Simulation summary

Zn7SeS5Te (Cm) by DFT (PBEsol) => V/N 21 A^3/atom
GaTa2C MAX phase (P63/mmc), uniaxial strain ∥ [1-100]: +1.2% by DFT (PBEsol) => V/N 14 A^3/atom
cubic perovskite FeBaO3, at 6 GPa by hybrid DFT (HSE06) => V/N 12 A^3/atom [measured: FeBaO3 (R3m) at ambient pressure: volume = 13.08 Å³/atom (293 K, diffraction)]
Zn5LiNi (P4/mmm) by DFT (r2SCAN) => V/N 14 A^3/atom
WCrMo8 (P-1) by hybrid DFT (HSE06) => V/N 15 A^3/atom
LiRbI2O6 (Pm) by HSE12s => V/N 20 A^3/atom
yttrium monosilicide (P21/m) by hybrid DFT (HSE06) => V/N 22 A^3/atom
As2OSeS (P1) by r2SCAN+D3(BJ) => V/N 22 A^3/atom
COTe (R3m) by r2SCAN+rVV10 => V/N 26 A^3/atom
Al3InP2As2 (Amm2), uniaxial strain ∥ [100]: +3.6% by DFT (r2SCAN) => V/N 23 A^3/atom
Li6AsO5I (F-43m) by r2SCAN+D3(BJ)-ATM => V/N 12 A^3/atom
SnZr2S5Se (P3m1), at 3 GPa by PET-OMAD-S+D3(BJ) (machine-learned potential) => V/N 20 A^3/atom